First-principles data

Task: estimate the DFT-LDA result for neutral antisite Li on the Ca sublattice in LiCaAs in No. 129 (supercell size: 24 atoms).
Answer: calculated max. energy gap near EF 1.100 eV and calculated gap between the highest occupied and lowest unoccupied levels 0.000 eV

Measurements on Fe3Ge (Pm-3m) find an ordered moment of 2.2 μB (for Fe, by magnetisation measurements).
Task: estimate the DFT (PBEsol) result for Fe3Ge in Cmcm.
Answer: density of states within about 0.4 eV of the Fermi energy 0.861 states/eV per atom, spin polarization near the Fermi level -22.63 % and max. atomic spin moment ms 2.080 μB

Task: estimate the DFT-LDA result for a neutral vacant Ir site (site 2 of 2) in VMoIr₆ in No. 187 (24-site supercell, all Δμ = 0 relative to the elemental phases) (remark: doubtful: it includes the strain energy of another functional's geometry).
Answer: defect formation enthalpy ΔHf 3.67 eV

Q: What does DFT (PBEsol) give for Nb₅Ge in No. 65?
A: The density of states within about 0.4 eV of the Fermi energy is 0.858 states/eV per atom.

Task: estimate the DFT (PBEsol) result for Si substituting for Ge in Hf3Ru4Ge in Pmmm (1 in 4).
Answer: energy of substitution -0.52 eV

Q: What does DFT (PBEsol) give for a neutral vacant O site (next to 1 Ca, 3 O and 3 Rh) in Ca₂Rh₃AgO₈ in No. 160 (56-site supercell, all Δμ = 0 relative to the elemental phases)?
A: The defect formation enthalpy ΔHf is 3.04 eV.

Q: What does LDA (VWN) give for Ca3AlO in Pm-3m?
A: The density of states within about 0.4 eV of the Fermi energy is 0.578 states/eV per atom.

Task: estimate the r2SCAN meta-GGA result for an ultrathin sheet of Zr₂S₃Se in No. 31 (layer number N = 1).
Answer: electron affinity (EA) 5.26 eV

Q: What does DFT (PBEsol) give for a (112̄0) surface slab of Mg₂Pd₃Sb (≈9-Å-thick layer with the outermost Mg substituted by Li, indices in the ordered crystal's lattice basis)?
A: The density of states within about 0.2 eV of the Fermi energy is 0.416 states/eV per atom.

Task: estimate the DFT (PBEsol) result for a (001) surface slab of rhenium ditelluride (with a thickness of about 13 Å).
Answer: unit-cell parameter a 6.462 Å, b 6.462 Å, average nearest-neighbor distance 2.622 Å and geometric thickness (center to center of the outermost atoms) 11.24 Å

Q: What does r2SCAN meta-GGA give for MgMn₂Rh₃ in No. 123?
A: The unit-cell parameter a is 3.034 Å, the lattice parameter c is 9.202 Å, the ρ_calc is 8.683 g/cm3, the average nearest-neighbor distance is 2.621 Å and the shortest nearest-neighbor distance is 2.604 Å.

Q: What does HSE06 hybrid DFT give for Ag replacing Mg (4-fold site) in magnesium boron nitride in No. 123 (1/24 substitution)?
A: The calculated max. energy gap near EF is 0.537 eV, the calculated gap between the highest occupied and lowest unoccupied levels is 0.420 eV, the net spin magnetic moment per cell is 1 μB and the max. atomic spin moment ms is 0.275 μB.

Task: estimate the r2SCAN+SOC result for a BaMg₂AuAg(100) slab in No. 107 (8.9 Å slab).
Answer: calculated VBM–CBM gap 0.00 eV

Task: estimate the r2SCAN+SOC result for Ga replacing Al (next to 6 Al, 3 Co, 4 Ir and 1 Pt) in Ir₂Co₂PtAl₅ in No. 2 (1/15 substitution).
Answer: density of states within about 0.4 eV of the Fermi energy 0.352 states/eV per atom

Q: What does HISS give for a LuAgSn(112̄0) slab in No. 186 (9.2 Å slab) (remark: doubtful: it includes the strain energy of another functional's geometry)?
A: The E_surf is 1.20 J m-2.

Task: estimate the rMS-RPBEl result for ZrTiTa3Si4 in P21 (remark: doubtful: it includes the strain energy of another functional's geometry).
Answer: mixing energy relative to Ti₂Ta₃Si₄ and Zr₂Ta₃Si₄ in the P21/c structure 4.780 meV/atom

Q: What does PET-OMAD-S (machine-learned potential) give for In substituting for Cd (next to 1 S, 1 Se and 2 Te) in Cd4SSe2Te in Pma2 (1 in 16)?
A: The energy of substitution is 0.29 eV.

Task: estimate the r2SCAN meta-GGA result for a neutral vacant Ti site in TiNi₂Al in No. 194 (supercell size: 32 atoms).
Answer: density of states within about 0.4 eV of the Fermi energy 0.687 states/eV per atom

Task: estimate the optB86b-vdW result for a TaAl(101) slab in No. 141 (10.7 Å slab).
Answer: E_vac − EF 4.45 eV

Q: What does DFT (PBEsol) give for a CaFeC(100) slab in No. 129 (12.0 Å slab)?
A: The density of states within about 0.2 eV of the Fermi energy is 0.568 states/eV per atom.

Task: estimate the PET-OMat-S (machine-learned potential) result for a neutral vacant Mo site (site 2 of 3) in a sheet of NbMo₃S₈ (36-site supercell, all Δμ = 0 relative to the elemental phases).
Answer: defect formation enthalpy ΔHf 6.77 eV

Task: estimate the r2SCAN meta-GGA result for MnPd14Ga in P4/mmm.
Answer: unit-cell parameter a 5.524 Å and lattice parameter c 7.776 Å

Q: What does r2SCAN meta-GGA give for Ta replacing Sc in YScPd in No. 157 (1/9 substitution)?
A: The unit-cell parameter a is 7.050 Å, the lattice parameter c is 4.757 Å, the mean dopant-site bond length (CN = 12) is 3.136 Å and the atomic volume change ΔΩ/Ω0 is -1.038 %.

Q: What does rev-vdW-DF2 give for Br replacing N in manganese mononitride in No. 225 (1/16 substitution) (remark: not the ground state)?
A: The density of states within about 0.4 eV of the Fermi energy is 0.743 states/eV per atom, the spin polarization near the Fermi level is -7.03 %, the net spin magnetic moment per cell is 41.38 μB and the max. atomic spin moment ms is 2.727 μB.

Task: estimate the DFT (PBEsol) result for a neutral Si interstitial in La₂Rh₃GaSi₄ in No. 115 (30-site supercell, all Δμ = 0 relative to the elemental phases).
Answer: defect formation enthalpy ΔHf 1.44 eV

Q: What does r2SCAN+rVV10+SOC give for a Sc₄RhInGa₂(112̄0) slab in No. 166 (4.7 Å slab) (remark: doubtful: it includes the strain energy of another functional's geometry)?
A: The E_surf is 1.29 J m-2.

Task: estimate the mBEEF result for Ca₂HfPt₄Ga₃ in No. 115.
Answer: density of states within about 0.4 eV of the Fermi energy 0.496 states/eV per atom

Task: estimate the r2SCAN meta-GGA result for an Y₂NiF₈(110) slab in No. 12 (16.5 Å slab).
Answer: max. atomic spin moment ms 1.753 μB

Task: estimate the PET-OMat-S (machine-learned potential) result for Co4Pd in P-3m1.
Answer: compression modulus 178 GPa

Q: What does r2SCAN-L give for a barium magnesium fluoride(010) slab in No. 63 (14.4 Å slab)?
A: The electron affinity (EA) is 1.09 eV.

Task: estimate the PET-OMat-S (machine-learned potential) result for Cu replacing Mg (site 1 of 3) in Mg₃Sc₂SiO₈ in No. 8 (1/6 substitution).
Answer: energy of substitution 4.79 eV

Task: estimate the r2SCAN+rVV10 result for Co substituting for Pt in PtN2O2 in R-3m (1 in 7).
Answer: energy of substitution -0.22 eV